Calculated properties

Pb2TiSnO6 (space group P4mm), +3.6% biaxial strain in the (110) plane, other dimensions held by DFT (PBEsol) -> harmonic mean of the directional hole effective masses 0.748 m_0, mean in-plane stress σ$_∥$ (positive = tensile) 8.501 GPa
In$_2$AlP$_3$ (space group I$\bar{4}$m2) by DFT (PBEsol) -> bulk modulus K 73 GPa
ZrTiSe$_3$Te, two-dimensional (2D) nanosheet by r2SCAN meta-GGA (remark: doubtful: it includes the strain energy of another functional's geometry) -> formation energy -1.26 eV/atom
HfSSe (space group P3m1) by PET-MAD-S 1.6+D3(BJ) (machine-learned potential) -> formation energy -1.72 eV/atom
Y$_2$ScAlO$_6$ (space group P$\bar{6}$m2), at 3 GPa by DFT (PBEsol) -> m$_e$* 0.86 m_0
beta-tin Ge (space group I41/amd) by PET-OMAD-S (machine-learned potential) -> mean atomic volume 18.3 Å^3/atom [measured: Ge (Fd-3m): volume = 22.63 Å³/atom (298 K, diffraction)]
Fe2MoO4 (space group Imma) by r2SCAN meta-GGA -> largest local magnetic moment (spin contribution) 3.840 Bohr magnetons
In3GaTe4 (space group I422), -1.5% biaxial strain in the (110) plane by DFT-LDA -> E$_{strain}$ 3.250 meV/atom, mean in-plane stress σ$_∥$ (positive = tensile) -1.259 GPa
InYAl$_2$N$_4$ (space group P$\bar{4}$2m), +1.5% biaxial strain in the (110) plane, other dimensions held by DFT (PBEsol) -> m$_e$* 0.20 m_0
SnGeO$_4$ (space group Pmn2$_1$), +1.12% shear strain between [001] and [100] by DFT (PBE) (remark: doubtful: the differences between the cells may be largely numerical noise or rounding) -> harmonic mean of the directional hole effective masses 1.517 m_0
La$_2$ScLuO$_6$ (space group Pm), -1% uniaxial strain along [001] by DFT (PBE) -> lattice parameter a 6.182 Å, lattice parameter b 3.882 Å, unit-cell edge length c 6.153 Å, density 6.704 g cm⁻³, mean NN distance 2.192 Å, minimum first-shell distance around Sc 2.004 Å
Hf$_3$SiNb$_2$N$_6$ (space group P$\bar{3}$m1) by MACE-MPA-0 (machine-learned potential) -> formation energy -1.17 eV/atom
Ba2InTaO6 (space group Fm-3m) by r2SCAN meta-GGA -> formation energy -3.01 eV/atom
tetragonal WSi2 (space group I4/mmm) by SevenNet-l3i5 (machine-learned potential) -> mean atomic volume 13.7 Å^3/atom [measured: volume = 13.48 Å³/atom (diffraction)]
Hf$_3$S$_5$Te, two-dimensional (2D) nanosheet by PET-OMat-S+D3(BJ) (machine-learned potential) (remark: without LO-TO splitting) -> highest optical phonon frequency at Γ 312 cm^-1
SnSiC2 (space group P63mc) by DFT (PBE) -> lattice parameter a 3.346 Å, unit-cell edge length c 11.01 Å, density 5.313 g cm⁻³, mean NN distance 1.963 Å